DFT results

beta-Sn (I41/amd), +2.4% biaxial strain in the (001) plane | PBEsol | lattice constant a: 5.957 Å | lattice constant c: 3.105 Å | density: 7.154 g/cm³ | mean distance to the nearest neighbour: 3.078 Å | shortest distance from Sn to its first shell of neighbours: 3.078 Å | longest distance from Sn to its first shell of neighbours: 3.105 Å; vs measured: unstrained Sn (white tin, I41/amd): density = 7.3 g/cm³ (293 K); unstrained Sn (βSn, I41/amd): a = 5.831, c = 3.182 Å (in Ni-P-Sn multiphase sample, may dissolve Ni, XRD)
zinc-blende InSb | PBEsol | lattice constant a: 6.520 Å | density: 5.670 g/cm³ | mean distance to the nearest neighbour: 2.823 Å | mean distance from Sb to its 4 nearest neighbours: 2.823 Å; vs measured: a = 6.479 Å (zincblende), density = 5770 kg/m³, or 5.77 g/cm³ (cubic -43m)
Ti (P6/mmm) | PBEsol | lattice constant a: 4.514 Å | lattice constant c: 2.800 Å | density: 4.826 g/cm³ | mean distance to the nearest neighbour: 2.671 Å | shortest distance from Ti to its first shell of neighbours: 2.606 Å | longest distance from Ti to its first shell of neighbours: 2.959 Å; vs measured: a = 4.625, c = 2.813 Å (ω, hexagonal, 298 K); Ti (α (hcp), P63/mmc): density = 4.508 g/cm³ (298 K)
NaMgAs (P4/nmm) | PBEsol | lattice constant a: 4.376 Å | lattice constant c: 7.127 Å | density: 2.974 g/cm³ | mean distance to the nearest neighbour: 2.777 Å | mean distance from Mg to its 4 nearest neighbours: 2.684 Å; vs measured: a = 4.422 Å